{"compound": "Ga2Al2PAs3", "space_group": "P3m1", "method": "PBEsol", "volume [Å³ per atom]": 22.1}
{"compound": "HfSiO4", "space_group": "Cmmm", "system": "+2.4% biaxial strain in the (010) plane", "method": "PBEsol", "mean electron mass [electron masses]": 0.46}
{"compound": "SrIrNi", "space_group": "Imma", "method": "r²SCAN", "energy of formation [eV per atom]": -0.18}
{"compound": "Ta2Mo5", "space_group": "C2/m", "system": "on the lattice of V2Mo5", "method": "HSE06", "elastic Debye temperature [K]": 459.4}
{"compound": "ScInSe3", "space_group": "P21/m", "method": "PBEsol", "density [g/cm³]": 5.389, "mean distance to the nearest neighbour [Å]": 2.663, "lattice constant a [Å]": 6.531, "lattice constant b [Å]": 3.937, "lattice constant c [Å]": 9.794, "β of the conventional cell [°]": 103.9}
{"compound": "TaW4CrN6", "space_group": "P-6m2", "method": "r²SCAN", "net moment [μB per atom]": 0.28}
{"compound": "Pd3Se2", "space_group": "Cmcm", "system": "constrained to the Ni3Se2 lattice", "method": "PBEsol+DMFT", "largest lasting moment of a d shell in the paramagnet [μB]": 0.030, "largest instantaneous moment of a d shell [μB]": 0.792, "mass enhancement of the quasiparticles": 1.042}
{"compound": "HgGa4As4Se", "space_group": "R3m", "system": "+3.6% uniaxial strain along [1-100], other dimensions held", "method": "HSE06", "computed smallest direct gap [eV]": 0.672, "energy relative to the unstrained cell [meV/atom]": 11.11, "uniaxial stress, positive in tension [GPa]": 4.191}
{"compound": "Ni2In5", "space_group": "C2/m", "method": "PBEsol", "mean distance from the Ni site to its 6 nearest neighbours [Å]": 2.621}
{"compound": "RbTiBr3", "space_group": "P6_3/mmc", "method": "PBEsol", "density of states within about 0.2 eV of the Fermi level [states/eV per atom]": 0.540, "spin polarisation near the Fermi level [%]": 77.54, "largest spin moment on one atom [μB]": 1.041}
{"compound": "Mn2InGe", "space_group": "P4/mmm", "method": "r²SCAN", "remark": "doubtful: it relaxed to a cell whose proportions differ from the given one's by over 8%", "energy of formation [eV per atom]": 0.02}
{"compound": "CaVS3", "space_group": "Pnma", "method": "HSEsol", "density of states within about 0.4 eV of the Fermi level [states/eV per atom]": 0.115, "spin polarisation near the Fermi level [%]": 76.52, "largest spin moment on one atom [μB]": 1.143}
{"compound": "Hf3S4Te2", "space_group": "P3m1", "method": "LDA", "density of states within about 0.2 eV of the Fermi level [states/eV per atom]": 0.259}
{"compound": "HfSc2Pt2Ag3", "space_group": "Amm2", "system": "at p = 10 GPa", "method": "HSE06", "computed band gap [eV]": 0.00}
{"compound": "Mg2Sc2O5", "space_group": "P6_3/mmc", "method": "vdW-DF2", "computed smallest direct gap [eV]": 3.369}
{"compound": "germanium ditelluride", "space_group": "I-42d", "method": "WC", "bulk modulus [GPa]": 24}
{"compound": "KNaPH", "space_group": "P3m1", "system": "uniaxially strained by +1.5% along [11-20]", "method": "r²SCAN", "mean electron mass [electron masses]": 0.31}
{"compound": "YTiF6", "space_group": "Fm-3m", "method": "WC", "density of states within about 0.2 eV of the Fermi level [states/eV per atom]": 0.897, "spin polarisation near the Fermi level [%]": 100, "largest spin moment on one atom [μB]": 0.799}
{"compound": "beta-tungsten monoboride", "system": "uniaxially strained by +0.8% along [010]", "experiment": "unstrained WB (I41/amd): volume = 10.27 Å³/atom (diffraction)", "method": "PET-OMat-S (machine-learned potential)", "volume [Å³ per atom]": 10.5}
{"compound": "TaCoIrNi", "space_group": "Pmmm", "method": "PBEsol", "density [g/cm³]": 15.88, "mean distance to the nearest neighbour [Å]": 2.605, "lattice constant a [Å]": 3.670, "lattice constant b [Å]": 3.698, "lattice constant c [Å]": 3.780, "mean distance from the Co site to its 12 nearest neighbours [Å]": 2.628}
{"compound": "BaLa2CaS5", "space_group": "I4/mcm", "method": "r²SCAN", "computed smallest direct gap [eV]": 1.591}
{"compound": "In8P7As", "space_group": "Fmm2", "method": "MACE-MPA-0+D3(BJ) (machine-learned potential)", "lowest optical phonon at the zone centre (negative if imaginary) [cm⁻¹]": 56.51}
{"compound": "cubic CsPbBr3", "space_group": "Pm-3m", "experiment": "C44 = 2.45 GPa (at 420 K, by inelastic neutron scattering, on a single crystal)", "method": "r²SCAN", "elastic constant C44 [GPa]": 4.86, "Poisson's ratio (Hill average)": 0.309, "longitudinal speed of sound in a polycrystal [km/s]": 2.696, "transverse speed of sound in a polycrystal [km/s]": 1.417, "elastic Debye temperature [K]": 136.0}
{"compound": "Ga3BN2Sb2", "space_group": "Pm", "method": "LDA", "computed band gap [eV]": 0.00}
{"compound": "InSbS3", "space_group": "P3m1", "system": "on the lattice of InSbSe3", "method": "r2SCAN+SOC", "mean electron mass [electron masses]": 0.33}
{"compound": "Sr3Zn6Al3PbGe2", "space_group": "Fmm2", "method": "LDA", "density of states within about 0.4 eV of the Fermi level [states/eV per atom]": 0.276}
{"compound": "columbium", "space_group": "Fd-3m", "experiment": "Nb (bcc, Im-3m): transverse speed of sound = 2100 m/s, Debye temperature = 276 K", "method": "LDA", "transverse speed of sound in a polycrystal [km/s]": 2.362, "elastic Debye temperature [K]": 304.4}
{"compound": "C10H6O2", "space_group": "P-1", "method": "HSE06+D3", "remark": "doubtful", "mean electron mass [electron masses]": 2.34}
{"compound": "niobium gallium carbide", "space_group": "R-3m", "method": "HSE12s", "density of states within about 0.2 eV of the Fermi level [states/eV per atom]": 0.381, "mean Fermi velocity [10⁵ m/s]": 5.632}
{"compound": "Cd4SnSTe2Se2", "space_group": "C2/m", "system": "constrained to the Pb4SnSTe2Se2 lattice", "method": "HSE06", "computed band gap [eV]": 0.77}
{"compound": "carbon diselenide", "space_group": "Cmce", "system": "at p = 4 GPa", "method": "HSE06+D3(BJ)", "computed smallest direct gap [eV]": 1.994}
{"compound": "AgCuIn2", "space_group": "P-6m2", "method": "LDA", "remark": "doubtful", "mean Fermi velocity [10⁵ m/s]": 9.781}